Computed values

Compound  Symmetry  System  measured  Method  Remark  Result
orthorhombic AlGaS3  Cmc2_1  -  -  SCAN  -  calculated Eg (direct) 3.102 eV
BaSr2MgBi2O  I4mm  -  -  DFT-HSE06  -  calculated Eg (direct) 0.483 eV
tetragonal SnRb2H5F  I4mm  +2.25% uniaxial strain along [100]  -  DFT-HSE06  -  calculated Eg (direct) 3.237 eV; median optical transition energy 8.925 eV; E(ε) − E(0) 0.420 meV per atom; uniaxial stress (tension positive) 0.387 GPa
orthorhombic copper(I) dicyanamide  Pnma  -  -  r2SCAN0  -  calculated Eg (direct) 5.061 eV
triclinic C4H8N10O8  P-1  at 3 GPa  -  HSE06+D3(BJ)  doubtful: the cell isn't fully relaxed  calculated Eg (direct) 3.872 eV; harmonic mean of the directional hole effective masses 4.851 m_e
Ga2AlB3N6  P-62m  -  -  SCAN  -  calculated Eg (direct) 2.354 eV
orthorhombic aluminum monoxide  Imm2  -  -  HSE12s  -  calculated Eg (direct) 3.275 eV; harmonic mean of the directional hole effective masses 1.291 m_e
trigonal GaBN2  P3m1  +2% biaxial strain in the (0001) plane, other dimensions held  -  QSGW  -  calculated Eg (direct) 5.444 eV
monoclinic C6H7NSe3  P2_1/m  -  -  HSE06+D3  -  calculated Eg (direct) 1.775 eV
HfSn3S7Se  R3m  -1.6% biaxial strain in the (0001) plane  -  DFT-PBEsol  -  calculated Eg (direct) 0.479 eV
CdHg3MgS5  R3m  at 1.5 GPa  -  DFT-r2SCAN  -  calculated Eg (direct) 0.465 eV
tetragonal CuPN2  I-42d  -  -  DFT-HSE06  -  calculated Eg (direct) 3.756 eV
rhombohedral AgCaTeCl  R-3m  -  -  DFT (LDA)  -  calculated Eg (direct) 1.672 eV
tetragonal strontium orthostannate  P4_2/ncm  +1% uniaxial strain along [001]  unstrained Sr2SnO4 (Cmce): optical gap 4.6 eV (roughly, at an unstated temperature, by optical absorption)  DFT-HSE06  -  calculated Eg (direct) 4.568 eV; median optical transition energy 10.88 eV; E(ε) − E(0) 0.665 meV per atom; uniaxial stress (tension positive) 1.526 GPa
X2-yttrium orthosilicate  C2/c  +1% biaxial strain in the (001) plane  unstrained Y2SiO5 (C2/c): optical gap 6.69 eV (8 K)  DFT-HSE06  -  calculated Eg (direct) 6.444 eV
NaLiRaSnSe4  I-4  -2.4% biaxial strain in the (001) plane, other dimensions held  -  DFT-r2SCAN  -  calculated Eg (direct) 2.412 eV